In the lab, unstrained GaSb (zinc blende, F-43m) shows a highest zone-centre phonon of 225.6 cm⁻¹ (Raman scattering). We ran PBEsol on GaSb-I (-1% biaxial strain in the (001) plane) (remark: without LO-TO splitting) and found that its highest optical phonon frequency at Γ is 227 cm⁻¹.
When ordered GaP0.5As0.5 [P3m1] (at 1.5 GPa) is calculated with PBEsol, the cell volume per atom is 20.9 A^3/atom.